Relaxed structures from a DFT study of K on Si's site in HfSiO4 (I41/amd)

They can include metastable forms and reference structures, such as a clean host or a free molecule. Learned potentials proposed many of the starting structures, and made any amorphous part.

A periodic cell (Hf42KO168Si41, charge +2, atomic moments summing to 0.9 μB), relaxed in r2SCAN with forces of up to 0.16 eV/Å left:
252
Lattice="-13.1625 0 5.9708 -6.5812 -13.1625 0 3.2906 3.2906 14.927" pbc="T T T"
O -4.536 -8.245 0.336
Si -3.284 -4.949 0.74
O -6.674 -10.394 1.203
O -9.816 -12.71 1.823
O -7.705 -11.104 1.847
O -3.299 -6.164 1.82
O -3.26 -3.721 1.813
Si -6.578 -4.887 2.247
Hf -3.305 -1.652 2.229
O -7.796 -8.238 2.642
O -5.379 -8.228 2.638
O -1.158 -1.61 2.574
O -5.359 -1.633 2.653
O -7.81 -10.987 3.177
O -11.988 -11.543 3.326
O -7.796 -4.91 3.316
O -5.356 -4.907 3.31
Hf -9.99 -11.505 3.724
Si -6.58 -8.231 3.74
Hf -9.864 -4.936 3.734
Hf -3.29 -4.939 3.728
Si -6.581 -1.647 3.729
O -9.903 -9.439 4.119
O -9.88 -7.013 4.133
O -3.298 -7.003 4.141
O -3.252 -2.845 4.115
O -3.264 -0.421 4.112
O -9.886 -2.856 4.159
O -0.005 -0.409 4.726
O -13.171 -9.494 4.797
O -13.172 -7.075 4.801
O -6.577 -6.99 4.79
O -6.579 -2.86 4.811
O -6.589 -0.433 4.811
O -6.576 -9.404 4.863
Hf -13.182 -11.549 5.246
Hf -6.409 -11.484 5.239
Si -9.878 -8.228 5.214
Hf -13.162 -5.06 5.18
Hf -6.577 -4.937 5.226
Si -9.89 -1.643 5.241
Si -3.269 -1.635 5.207
O -8.616 -11.511 5.5
O -15.285 -11.521 5.625
O -11.068 -11.529 5.619
O -11.1 -4.953 5.64
O -8.66 -4.941 5.629
O -4.5 -4.915 5.625
O -2.071 -4.93 5.626
O -17.782 -11.523 5.719
O -15.253 -8.256 6.305
O -11.095 -8.254 6.291
O -8.657 -8.221 6.286
O -4.496 -8.223 6.31
O -11.129 -1.655 6.315
O -8.672 -1.651 6.322
O -4.493 -1.638 6.277
O -2.055 -1.639 6.287
Si -16.473 -11.504 6.727
Si -9.792 -11.521 6.652
Hf -13.167 -8.302 6.713
Hf -6.58 -8.223 6.718
Si -9.872 -4.955 6.712
Si -3.285 -4.922 6.707
Hf -13.184 -2.007 6.689
Hf -6.565 -1.663 6.708
O -13.169 -10.35 7.118
O -6.533 -10.301 7.149
O -13.155 -6.263 7.125
O -6.573 -6.15 7.12
O -13.18 -3.895 7.113
O -6.578 -3.723 7.128
O -6.588 0.405 7.121
O 0.041 0.417 7.125
O -9.804 -10.312 7.745
O -3.22 0.429 7.742
K -19.036 -12.683 7.757
O -16.453 -10.301 7.808
O -9.871 -6.171 7.788
O -3.288 -6.137 7.783
O -9.871 -3.738 7.794
O -3.281 -3.705 7.787
O -9.921 0.416 7.791
Si -13.149 -11.553 8.217
Hf -16.447 -8.239 8.221
Hf -9.867 -8.244 8.19
Hf -3.282 -8.217 8.184
Si -13.159 -5.093 8.234
Si -6.575 -4.941 8.207
Hf -9.81 -1.689 8.235
Hf -3.27 -1.633 8.193
Si 0.045 1.631 8.211
O -14.374 -8.262 8.622
O -11.941 -8.281 8.616
O -7.792 -8.23 8.609
O -5.353 -8.22 8.625
O -11.938 -1.786 8.614
O -7.77 -1.66 8.624
O -5.344 -1.643 8.607
O -1.198 -1.648 8.615
O -14.354 -11.542 9.296
O -11.908 -11.538 9.261
O -14.379 -4.998 9.286
O -11.938 -4.991 9.285
O -7.793 -4.944 9.284
O -5.36 -4.935 9.287
O -1.178 1.63 9.284
O 1.254 1.63 9.306
O -18.441 -11.41 9.548
Hf -9.838 -11.519 9.666
Si -13.155 -8.262 9.7
Si -6.579 -8.228 9.69
Hf -9.859 -4.961 9.702
Hf -3.288 -4.911 9.683
Si -13.156 -1.694 9.707
Si -6.548 -1.653 9.702
Si 0.016 -1.651 9.702
Hf -16.457 -11.498 9.777
O -9.864 -9.456 10.092
O -16.419 -9.427 10.131
O -9.876 -7.025 10.102
O -3.277 -6.985 10.081
O -9.845 -2.88 10.12
O -3.283 -2.85 10.111
O -9.868 -0.452 10.106
O -3.274 -0.42 10.091
O -13.153 -9.466 10.79
O -6.58 -9.443 10.776
O -13.155 -7.035 10.773
O -6.589 -7.014 10.777
O -13.19 -2.887 10.785
O -6.561 -2.869 10.778
O -6.555 -0.44 10.783
O 0.024 -0.438 10.787
Si -3.287 -8.206 11.123
Si -16.444 -8.211 11.2
Si -9.884 -8.242 11.175
Hf -13.158 -4.968 11.209
Hf -6.578 -4.935 11.19
Si -9.861 -1.657 11.198
Si -3.282 -1.628 11.181
Hf -6.548 1.631 11.192
Hf 0.015 1.637 11.191
O -15.18 -11.53 11.635
O -8.647 -4.951 11.605
O -11.082 -4.944 11.6
O -4.505 -4.928 11.613
O -2.075 -4.92 11.614
O -4.484 1.648 11.593
O -2.051 1.654 11.595
O -17.592 -11.541 11.746
O 2.085 1.704 11.664
O -4.504 -8.195 12.215
O -15.227 -8.211 12.277
O -11.088 -8.239 12.268
O -8.666 -8.234 12.255
O -11.086 -1.646 12.268
O -8.646 -1.65 12.279
O -4.494 -1.624 12.269
O -2.068 -1.628 12.266
Hf -13.159 -8.244 12.687
Hf -6.628 -8.234 12.652
Si -9.866 -4.941 12.681
Si -3.291 -4.882 12.685
Hf 0 -1.658 12.684
Hf -13.153 -1.649 12.697
Hf -6.572 -1.646 12.687
Si -3.271 1.662 12.669
Si -9.766 1.632 12.761
O -13.149 -10.307 13.117
O -6.57 -10.3 13.1
O -13.159 -6.159 13.094
O -6.576 -6.165 13.104
O -13.155 -3.725 13.1
O -6.563 -3.724 13.097
O -6.564 0.422 13.113
O 0.008 0.421 13.101
O -16.371 -10.301 13.811
O -9.858 -10.292 13.759
O -9.866 -6.158 13.762
O -3.289 -6.101 13.786
O -9.87 -3.726 13.759
O -3.294 -3.681 13.78
O -9.785 0.416 13.829
O -3.269 0.452 13.758
Hf -3.332 -8.122 13.954
Hf -9.884 -8.226 14.166
Si -13.161 -4.942 14.178
Si -6.578 -4.938 14.174
Hf -9.856 -1.655 14.188
Hf -3.285 -1.596 14.162
Si -6.568 1.639 14.194
Si 0.007 1.641 14.17
O -7.797 -8.258 14.557
O -14.374 -8.225 14.593
O -11.942 -8.231 14.596
O -5.347 -8.237 14.561
O -11.929 -1.651 14.595
O -7.785 -1.655 14.598
O -5.35 -1.634 14.597
O -1.213 -1.642 14.591
O -7.796 -4.913 15.25
O 1.238 1.613 15.248
O -5.358 -4.952 15.262
O -14.376 -4.938 15.26
O -11.946 -4.945 15.257
O -7.77 1.639 15.3
O -5.348 1.645 15.269
O -1.194 1.663 15.268
Si -6.594 -8.22 15.64
Si -13.162 -8.229 15.671
Hf -9.877 -4.94 15.657
Hf -3.3 -4.806 15.703
Si -6.57 -1.639 15.674
Hf -9.845 1.643 15.71
Hf -3.29 1.663 15.661
O -16.445 -9.439 16.072
O -9.874 -9.443 16.081
O -9.877 -7.014 16.082
O -9.868 -2.871 16.077
O -3.293 -2.82 16.094
O -9.862 -0.426 16.129
O -3.28 -0.399 16.079
O -6.723 -6.997 16.712
O -13.162 -9.44 16.764
O -13.164 -7.017 16.757
O -13.16 -2.867 16.754
O -6.562 -2.86 16.75
O -6.584 -0.429 16.765
Si -9.902 -8.229 17.154
Hf -13.169 -4.938 17.161
Hf -6.612 -4.92 17.155
Si -9.867 -1.667 17.167
Hf -6.575 1.644 17.18
O -11.105 -4.97 17.575
O -8.671 -4.95 17.567
O -8.652 1.705 17.643
O -4.508 1.652 17.584
O -15.255 -8.204 18.213
O -11.108 -8.238 18.242
O -11.081 -1.695 18.25
O -8.654 -1.693 18.252
Hf -13.146 -8.23 18.64
Si -9.886 -4.991 18.642
Si -9.87 1.695 18.72
O -13.199 -6.177 19.083
O -13.173 -3.736 19.076
O -6.599 2.877 19.102
O -9.876 0.389 19.723
O -9.88 2.876 19.894
Si -13.183 -4.952 20.156
O -11.935 -1.675 20.56

A periodic cell (Hf42KO168Si41, charge -3), relaxed in r2SCAN:
252
Lattice="-13.1625 0 5.9708 -6.5812 -13.1625 0 3.2906 3.2906 14.927" pbc="T T T"
O -4.503 -8.246 0.329
Si -3.288 -4.928 0.747
O -6.563 -12.717 0.961
O -9.871 -12.728 1.839
O -3.288 -6.15 1.822
O -3.29 -3.714 1.826
K -5.797 -10.74 2.238
Si -6.582 -4.917 2.228
Hf -3.259 -1.616 2.237
O -5.378 -8.208 2.612
O -1.21 -1.643 2.639
O -7.822 -8.181 2.659
O -5.351 -1.632 2.652
O -11.953 -11.502 3.337
O -7.792 -4.921 3.317
O -5.362 -4.931 3.307
O -7.783 -11.499 3.519
Si -6.588 -8.197 3.707
Hf -9.872 -4.933 3.733
Hf -3.285 -4.933 3.721
Si -6.564 -1.636 3.733
Hf -9.679 -11.515 3.765
O -9.873 -9.427 4.141
O -3.295 -7.008 4.15
O -9.867 -2.854 4.141
O -9.877 -6.992 4.162
O -3.281 -2.875 4.153
O -3.276 -0.446 4.158
O -13.163 -9.423 4.819
O -6.503 -9.423 4.781
O -13.152 -6.995 4.818
O -6.574 -6.99 4.799
O -6.562 -2.861 4.802
O -6.577 -0.429 4.819
O -0.158 -0.544 4.91
Hf -6.555 -11.603 5.153
Hf -13.128 -11.509 5.206
Si -9.869 -8.224 5.222
Hf -6.577 -4.933 5.217
Si -3.286 -1.656 5.231
Si -9.869 -1.642 5.23
Hf -13.156 -4.9 5.253
O -15.21 -11.509 5.646
O -11.076 -4.931 5.639
O -8.647 -4.924 5.639
O -4.502 -4.938 5.63
O -2.066 -4.94 5.635
O -11.111 -11.506 5.684
O -17.645 -11.438 5.674
O -8.661 -11.545 5.752
O -15.236 -8.228 6.303
O -11.08 -8.227 6.313
O -8.649 -8.229 6.3
O -4.487 -8.209 6.336
O -8.639 -1.66 6.291
O -2.099 -1.693 6.345
O -11.073 -1.649 6.31
O -4.512 -1.646 6.304
Si -16.412 -11.524 6.741
Hf -6.567 -8.257 6.695
Hf -13.159 -8.226 6.717
Si -9.863 -4.927 6.719
Si -3.286 -4.936 6.705
Hf -6.581 -1.638 6.717
Hf -13.159 -1.448 6.689
Si -9.901 -11.518 6.754
O -13.161 -10.293 7.149
O -13.16 -6.165 7.139
O -6.584 -6.16 7.118
O -13.154 -3.726 7.119
O -6.574 -3.725 7.118
O -6.573 0.426 7.144
O -6.608 -10.269 7.157
O 0.032 0.407 7.159
O -16.43 -10.315 7.841
O -9.891 -10.296 7.835
O -9.864 -6.153 7.789
O -3.278 -6.146 7.788
O -9.861 -3.72 7.805
O -3.301 -3.721 7.787
O -9.824 0.403 7.79
O -3.324 0.428 7.837
Si -13.151 -11.518 8.221
Si -6.565 -11.508 8.191
Hf -16.455 -8.232 8.212
Hf -9.863 -8.229 8.21
Hf -3.281 -8.211 8.245
Si -13.159 -4.925 8.197
Si -6.584 -4.944 8.194
Hf -9.875 -1.627 8.221
Hf -3.29 -1.635 8.211
O -14.378 -8.226 8.628
O -11.94 -8.226 8.63
O -7.799 -8.211 8.624
O -5.355 -8.214 8.633
O -7.777 -1.675 8.6
O -1.209 -1.654 8.631
O -5.356 -1.637 8.625
O -11.914 -1.624 8.672
O -14.332 -11.534 9.329
O -11.921 -11.512 9.295
O -14.376 -4.95 9.283
O -11.942 -4.959 9.283
O -7.795 -4.938 9.281
O -5.365 -4.939 9.265
O -1.2 1.637 9.286
O 1.238 1.671 9.273
Hf -9.856 -11.51 9.709
Si -13.16 -8.231 9.703
Si -6.581 -8.216 9.698
Hf -9.873 -4.942 9.695
Hf -3.282 -4.912 9.663
Si -13.168 -1.648 9.7
Si -6.579 -1.644 9.694
Si 0.015 -1.642 9.698
O -18.293 -12.115 9.783
Hf -16.45 -11.587 9.879
O -16.473 -9.438 10.125
O -9.861 -9.438 10.131
O -9.873 -7.01 10.113
O -3.266 -6.982 10.124
O -9.868 -2.905 10.144
O -3.299 -2.831 10.09
O -9.647 -0.499 10.149
O -3.277 -0.411 10.126
O -13.147 -2.908 10.749
O -13.152 -9.443 10.787
O -6.587 -9.437 10.77
O -13.163 -7.017 10.781
O -6.59 -6.996 10.772
O -6.582 -2.861 10.765
O -6.569 -0.438 10.789
O 0.011 -0.425 10.774
Si -16.455 -8.227 11.204
Si -9.872 -8.218 11.201
Si -3.28 -8.195 11.226
Hf -13.154 -4.94 11.179
Hf -6.576 -4.932 11.179
Si -9.829 -1.688 11.217
Si -3.282 -1.631 11.191
Hf -6.555 1.644 11.189
Hf 0.009 1.649 11.173
O -4.497 -4.869 11.547
O -2.048 -4.786 11.497
O -11.085 -4.953 11.604
O -8.654 -4.952 11.61
O -2.067 1.646 11.604
O 2.075 1.601 11.573
O -4.493 1.656 11.615
O -15.173 -11.528 11.689
O -17.616 -11.323 11.832
O -15.227 -8.229 12.274
O -11.092 -8.22 12.273
O -8.661 -8.208 12.281
O -4.53 -8.173 12.254
O -8.638 -1.693 12.324
O -11.069 -1.623 12.267
O -4.502 -1.625 12.265
O -2.062 -1.631 12.262
Si -3.246 -4.851 12.584
Hf -13.161 -8.229 12.692
Hf -6.584 -8.235 12.691
Si -9.873 -4.938 12.686
Hf -13.168 -1.649 12.682
Hf -6.569 -1.637 12.689
Hf 0.012 -1.642 12.686
Si -3.275 1.659 12.69
Si -16.372 -11.47 12.791
O -13.134 -10.294 13.115
O -6.619 -10.327 13.053
O -13.141 -6.16 13.093
O -6.56 -6.135 13.107
O -13.138 -3.727 13.084
O -6.627 -3.705 13.053
O -6.549 0.43 13.114
O 0.006 0.42 13.097
O -3.101 -6.091 13.548
O -3.301 -3.653 13.688
O -9.862 -10.285 13.764
O -9.886 -6.15 13.768
O -9.884 -3.719 13.762
O -9.805 0.439 13.825
O -3.279 0.444 13.765
O -16.302 -10.271 13.877
Hf -9.87 -8.215 14.195
Si -13.145 -4.939 14.163
Si -6.622 -4.895 14.159
Hf -9.861 -1.64 14.197
Hf -3.285 -1.616 14.187
Si -6.551 1.649 14.19
Si -0.001 1.648 14.167
Hf -3.373 -8.196 14.253
O -5.478 -8.385 14.497
O -14.368 -8.207 14.6
O -11.944 -8.221 14.598
O -7.841 -8.209 14.623
O -11.929 -1.653 14.597
O -7.787 -1.646 14.611
O -5.364 -1.634 14.589
O -1.213 -1.629 14.593
O -14.369 -4.932 15.217
O -7.837 -4.933 15.235
O -5.433 -4.712 15.226
O -1.219 1.657 15.246
O 1.205 1.656 15.245
O -11.94 -4.932 15.257
O -7.756 1.64 15.28
O -5.334 1.656 15.265
Hf -3.36 -4.932 15.498
O -3.885 -6.774 15.597
Si -13.156 -8.218 15.683
Si -6.582 -8.233 15.676
Hf -9.871 -4.937 15.681
Si -6.57 -1.639 15.684
Hf -9.847 1.656 15.703
Hf -3.271 1.672 15.684
O -3.305 -2.807 16.05
O -16.461 -9.42 16.124
O -9.88 -9.428 16.096
O -9.891 -6.999 16.097
O -9.864 -2.863 16.089
O -9.864 -0.438 16.097
O -3.286 -0.389 16.096
O -13.16 -6.992 16.745
O -6.559 -6.978 16.704
O -13.137 -2.855 16.749
O -13.152 -9.439 16.753
O -6.6 -2.838 16.779
O -6.554 -0.415 16.753
Hf -13.146 -4.926 17.149
Si -9.866 -8.213 17.189
Hf -6.562 -4.94 17.157
Si -9.865 -1.651 17.176
Hf -6.567 1.657 17.172
O -11.078 -4.912 17.584
O -8.649 -4.923 17.579
O -8.646 1.614 17.556
O -4.495 1.66 17.588
O -15.203 -8.231 18.23
O -11.105 -8.217 18.246
O -11.088 -1.656 18.244
O -8.647 -1.645 18.249
Si -9.873 1.614 18.631
Hf -13.183 -8.21 18.689
Si -9.859 -4.917 18.664
O -13.144 -6.127 19.044
O -13.169 -3.709 19.077
O -6.583 2.868 19.08
O -9.898 2.858 19.625
O -9.866 0.404 19.7
Si -13.164 -4.935 20.149
O -11.949 -1.65 20.563

A periodic cell (Hf16KO64Si15, charge +3), relaxed in HSE06 with forces of up to 0.19 eV/Å left:
96
Lattice="6.5812 -6.5812 5.9708 6.5812 6.5812 5.9708 -6.5812 -6.5812 5.9708" pbc="T T T"
K 0.964 0.83 2.376
O 1.19 -1.658 2.612
O -1.185 -1.592 2.571
Hf 3.648 1.677 3.583
Si -0.025 -1.642 3.716
O 3.274 -2.833 4.117
O 3.305 -0.392 4.093
O -0.03 -0.346 4.699
O -0.032 -2.833 4.792
Hf 0.023 -4.937 5.182
Si 3.272 -1.608 5.192
O 4.503 -4.958 5.567
O -2.084 -4.891 5.588
O 2.093 -4.93 5.601
O 4.488 1.657 5.572
O -4.581 -4.988 5.694
O 1.96 1.309 5.866
O 2.052 -1.586 6.269
O 4.489 -1.645 6.268
Si -3.278 -4.931 6.653
Si 3.313 -4.918 6.684
Hf 6.545 -1.662 6.728
Hf -0.011 -1.645 6.722
Si 3.39 1.624 6.742
Hf 6.56 4.684 6.685
O 0.057 -6.137 7.068
O 6.434 -3.931 7.127
O 0.062 -3.704 7.105
O 6.574 0.369 7.114
O 6.562 2.746 7.091
O -3.2 -6.136 7.756
O 3.303 -6.133 7.767
O 5.492 -4.795 7.782
O -3.327 -3.758 7.786
O 3.183 -3.701 7.753
O 3.358 0.43 7.803
O 3.32 2.863 7.75
Si 0.159 -4.934 8.129
Hf -3.242 -8.273 8.194
Hf 3.277 -8.203 8.177
Hf 3.265 -1.657 8.197
Si 6.574 1.556 8.206
O -1.193 -8.23 8.602
O 1.22 -8.215 8.594
O 7.77 -1.762 8.612
O 5.352 -1.675 8.593
O -1.205 -1.613 8.636
O 1.195 -1.556 8.643
O -1.019 -4.947 9.242
O 5.39 -4.605 9.162
O 1.29 -4.972 9.267
O 5.366 1.634 9.263
O 7.787 1.632 9.26
Si 0.018 -8.22 9.675
Hf 3.271 -4.913 9.656
Si 6.551 -1.69 9.689
Si -0.007 -1.601 9.732
Hf 3.308 1.642 9.681
Hf 9.846 1.643 9.695
O 3.275 -9.439 10.088
O 3.315 -7.007 10.1
O 3.234 -2.843 10.11
O 10.028 -2.847 10.062
O 3.288 -0.413 10.121
O 9.841 -0.434 10.083
O 8.369 -4.733 10.529
O 6.577 -0.442 10.732
O 0.029 -9.43 10.772
O -0.005 -7.024 10.763
O 0.014 -2.883 10.752
O 6.496 -2.858 10.813
O -0.019 -0.432 10.912
Hf -0.04 -11.457 11.038
Si 3.278 -8.228 11.177
Hf 0.067 -5 11.159
Si 9.898 -1.651 11.155
Si 3.268 -1.631 11.188
Hf 6.434 -4.905 11.328
O 4.436 -4.917 11.54
O 2.056 -4.943 11.6
O 8.674 -1.698 12.223
O 11.102 -1.635 12.249
O 2.058 -8.253 12.257
O 4.49 -8.239 12.266
O 4.483 -1.655 12.268
O 2.052 -1.611 12.281
Hf 6.587 -1.624 12.643
Si 3.257 -4.944 12.672
O 6.439 -6.147 13.101
O 6.575 -3.725 13.102
O 3.281 -6.15 13.738
O 3.282 -3.733 13.738
Hf 3.288 -8.205 14.167
Si 6.564 -4.941 14.163
O 7.787 -4.96 15.22
O 5.36 -4.904 15.233

A periodic cell (Hf16KO64Si15, charge +2, net moment 1 μB), relaxed in HSE06 with forces of up to 0.12 eV/Å left:
96
Lattice="6.5812 -6.5812 5.9708 6.5812 6.5812 5.9708 -6.5812 -6.5812 5.9708" pbc="T T T"
K 0.722 0.473 1.779
O 1.223 -1.788 2.647
O -1.148 -1.6 2.579
Si 0.01 -1.688 3.734
Hf 3.249 1.665 3.802
O 3.316 -2.886 4.146
O 3.298 -0.46 4.143
O -0.017 -0.412 4.72
O -0.028 -2.87 4.821
Hf 0.007 -4.947 5.245
Si 3.291 -1.663 5.226
O 2.089 -4.965 5.608
O 4.533 -4.957 5.602
O -2.112 -4.93 5.636
O -4.598 -4.937 5.715
O 4.561 1.631 5.668
O 2.152 1.643 5.788
O 4.507 -1.687 6.306
O 2.071 -1.625 6.298
Si -3.301 -4.917 6.731
Si 3.29 -4.927 6.685
Hf -0.007 -1.639 6.723
Hf 6.58 -1.603 6.738
Hf 6.559 4.599 6.681
Si 3.396 1.644 6.785
O -0.014 -6.139 7.114
O -0.007 -3.712 7.147
O 6.584 0.368 7.14
O 6.579 2.71 7.11
O 6.477 -3.856 7.19
O -3.339 -6.156 7.788
O 3.371 -6.113 7.804
O 5.459 -4.494 7.813
O -3.278 -3.715 7.803
O 3.15 -3.709 7.759
O 3.405 2.868 7.841
O 3.386 0.433 7.851
Hf -3.238 -8.262 8.221
Hf 3.293 -8.218 8.214
Si -0.036 -4.936 8.197
Hf 3.264 -1.636 8.22
Si 6.597 1.541 8.24
O -1.186 -8.245 8.622
O 1.235 -8.214 8.629
O 5.371 -1.685 8.62
O 7.786 -1.666 8.609
O -1.205 -1.583 8.66
O 1.202 -1.576 8.664
O 5.36 -4.362 9.085
O -1.217 -4.966 9.289
O 1.182 -4.977 9.278
O 5.399 1.618 9.31
O 7.819 1.62 9.27
O 7.871 -4.837 9.528
Si 0.023 -8.224 9.69
Hf 3.174 -4.923 9.696
Si 6.587 -1.661 9.704
Si -0.003 -1.596 9.742
Hf 3.335 1.643 9.722
Hf 9.867 1.629 9.652
O 3.304 -9.434 10.126
O 3.309 -7.011 10.105
O 3.246 -2.847 10.115
O 9.909 -2.838 10.138
O 3.271 -0.421 10.149
O 9.874 -0.422 10.104
O 0 -2.889 10.749
O 0.02 -9.429 10.788
O 0.004 -7.037 10.785
O 6.585 -2.821 10.826
O 6.586 -0.425 10.757
O -0.002 -0.431 10.922
Hf -0.021 -11.452 10.951
Hf -0.003 -5.011 11.141
Si 3.295 -8.22 11.199
Hf 6.767 -4.905 11.179
Si 3.267 -1.641 11.208
Si 9.885 -1.623 11.195
O 4.541 -4.93 11.472
O 2.091 -4.948 11.594
O 2.067 -8.244 12.263
O 4.504 -8.218 12.279
O 2.038 -1.65 12.283
O 4.483 -1.643 12.281
O 8.691 -1.613 12.293
O 11.114 -1.639 12.264
Si 3.368 -4.948 12.618
Hf 6.589 -1.633 12.663
O 6.615 -6.153 13.055
O 6.631 -3.7 13.089
O 3.338 -6.15 13.714
O 3.348 -3.742 13.714
Si 6.625 -4.939 14.098
Hf 3.299 -8.235 14.184
O 5.405 -4.94 15.18
O 7.815 -4.939 15.212

A periodic cell (Hf16KO64Si15, charge +1), relaxed in HSE06 with forces of up to 0.20 eV/Å left:
96
Lattice="6.5812 -6.5812 5.9708 6.5812 6.5812 5.9708 -6.5812 -6.5812 5.9708" pbc="T T T"
K 0.755 0.502 1.772
O 1.223 -1.785 2.646
O -1.153 -1.612 2.581
Si 0.009 -1.69 3.731
Hf 3.271 1.673 3.813
O 3.31 -2.874 4.145
O 3.295 -0.453 4.141
O -0.005 -0.422 4.724
O -0.029 -2.874 4.817
Hf 0.027 -4.943 5.246
Si 3.284 -1.654 5.226
O 4.514 -4.96 5.561
O -2.088 -4.92 5.632
O 2.103 -4.939 5.621
O -4.562 -4.934 5.696
O 4.563 1.634 5.676
O 2.136 1.649 5.784
O 4.498 -1.674 6.303
O 2.063 -1.618 6.296
Si -3.277 -4.91 6.727
Si 3.325 -4.907 6.701
Hf 6.56 -1.675 6.748
Hf -0.006 -1.621 6.725
Hf 6.559 4.606 6.688
Si 3.379 1.648 6.781
O 0 -6.134 7.114
O 6.412 -3.879 7.12
O 6.588 0.341 7.144
O 6.587 2.708 7.113
O 0.002 -3.701 7.151
O -3.306 -6.152 7.782
O 3.326 -6.125 7.787
O 5.439 -4.701 7.794
O -3.254 -3.705 7.797
O 3.141 -3.69 7.766
O 3.371 0.436 7.85
O 3.397 2.875 7.837
Hf -3.236 -8.254 8.224
Hf 3.29 -8.202 8.215
Si -0.008 -4.93 8.202
Hf 3.266 -1.642 8.225
Si 6.595 1.521 8.234
O -1.187 -8.235 8.619
O 1.234 -8.209 8.623
O 5.358 -1.669 8.627
O 7.782 -1.687 8.61
O -1.209 -1.573 8.665
O 1.199 -1.559 8.667
O 5.305 -4.554 9.167
O -1.196 -4.965 9.291
O 1.202 -4.971 9.284
O 5.397 1.614 9.304
O 7.816 1.614 9.273
O 7.923 -4.812 9.511
Si 0.023 -8.215 9.684
Hf 3.242 -4.904 9.691
Si 6.578 -1.66 9.698
Si -0.005 -1.589 9.748
Hf 9.87 1.635 9.665
Hf 3.329 1.651 9.719
O 3.306 -9.428 10.126
O 3.309 -7.008 10.107
O 3.215 -2.828 10.125
O 9.927 -2.831 10.138
O 9.86 -0.42 10.105
O 3.276 -0.408 10.154
O 0.028 -9.429 10.767
O 0.002 -7.042 10.789
O 0 -2.882 10.757
O 6.576 -2.813 10.821
O 6.59 -0.422 10.755
O -0.001 -0.424 10.927
Hf -0.03 -11.438 10.991
Hf 0.015 -5.019 11.142
Hf 6.731 -4.896 11.096
Si 3.291 -8.214 11.201
Si 3.262 -1.628 11.212
Si 9.886 -1.619 11.196
O 4.535 -4.92 11.505
O 2.091 -4.943 11.604
O 2.064 -8.251 12.266
O 4.504 -8.21 12.28
O 2.037 -1.631 12.294
O 4.482 -1.64 12.28
O 8.687 -1.624 12.287
O 11.115 -1.63 12.266
Si 3.356 -4.943 12.633
Hf 6.589 -1.638 12.661
O 6.605 -6.146 13.048
O 6.622 -3.692 13.082
O 3.329 -6.149 13.724
O 3.335 -3.732 13.726
Si 6.622 -4.931 14.093
Hf 3.295 -8.231 14.185
O 5.404 -4.933 15.184
O 7.812 -4.932 15.214

A periodic cell (Hf16KO64Si15, net moment 1 μB), relaxed in HSE06 with forces of up to 0.31 eV/Å left:
96
Lattice="6.5812 -6.5812 5.9708 6.5812 6.5812 5.9708 -6.5812 -6.5812 5.9708" pbc="T T T"
K 0.836 0.592 1.684
O 1.211 -1.72 2.639
O -1.163 -1.586 2.597
Si 0.006 -1.667 3.737
Hf 3.243 1.676 3.808
O 3.318 -2.855 4.135
O 3.279 -0.444 4.146
O -0.007 -2.869 4.803
O 0.007 -0.433 4.771
Hf 0.061 -4.935 5.225
Si 3.286 -1.65 5.227
O -4.454 -4.98 5.626
O 4.532 -4.98 5.615
O -2.025 -4.908 5.632
O 2.132 -4.899 5.633
O 4.535 1.643 5.672
O 2.121 1.644 5.797
O 4.499 -1.673 6.291
O 2.074 -1.631 6.309
Si -3.223 -4.905 6.709
Si 3.346 -4.934 6.747
Hf 6.594 -1.796 6.681
Hf 0.004 -1.609 6.742
Hf 6.551 4.646 6.697
O 6.676 -3.751 6.816
Si 3.365 1.642 6.788
O 0.008 -6.111 7.095
O 6.594 0.351 7.13
O 6.576 2.738 7.132
O 0.007 -3.682 7.154
O 3.134 -6.175 7.776
O -3.27 -6.137 7.777
O -3.258 -3.701 7.778
O 3.193 -3.713 7.812
O 3.379 0.426 7.846
O 3.399 2.869 7.837
O 5.297 -5.145 8.052
Hf -3.249 -8.24 8.213
Hf 3.278 -8.206 8.209
Si -0.04 -4.914 8.194
Hf 3.297 -1.659 8.222
Si 6.609 1.515 8.224
O 1.224 -8.153 8.559
O -1.206 -8.129 8.552
O 5.37 -1.724 8.608
O 7.808 -1.696 8.617
O -1.198 -1.553 8.676
O 1.211 -1.557 8.685
O -1.231 -4.948 9.277
O 1.148 -4.939 9.3
O 5.204 -4.898 9.318
O 5.413 1.607 9.302
O 7.829 1.617 9.275
O 7.886 -4.811 9.535
Si 0.008 -8.123 9.605
Si 6.585 -1.681 9.672
Hf 3.339 1.641 9.722
Hf 9.898 1.639 9.704
Hf 3.147 -4.917 9.754
Si 0.002 -1.554 9.768
O 3.315 -9.424 10.12
O 3.297 -7.008 10.113
O 3.218 -2.848 10.141
O 9.949 -2.836 10.126
O 3.313 -0.431 10.133
O 9.858 -0.423 10.118
O -0.011 -9.374 10.582
O 0.007 -6.997 10.744
O 6.604 -0.44 10.736
O -0.012 -2.859 10.772
O 6.525 -2.841 10.793
O 0.009 -0.404 10.956
Hf 0.011 -11.32 11.054
Hf 6.704 -4.913 11.144
Si 3.313 -8.214 11.199
Hf -0.028 -5.009 11.171
Si 3.263 -1.634 11.206
Si 9.885 -1.632 11.19
O 2.061 -4.933 11.637
O 4.503 -4.925 11.571
O 2.096 -8.211 12.255
O 4.524 -8.208 12.278
O 8.673 -1.686 12.25
O 2.042 -1.628 12.29
O 4.477 -1.644 12.268
O 11.097 -1.623 12.279
Hf 6.581 -1.626 12.625
Si 3.327 -4.936 12.676
O 6.606 -6.132 13.079
O 6.604 -3.677 13.093
O 3.305 -3.718 13.749
O 3.312 -6.143 13.757
Si 6.614 -4.909 14.127
Hf 3.295 -8.226 14.181
O 5.39 -4.913 15.196
O 7.834 -4.909 15.203
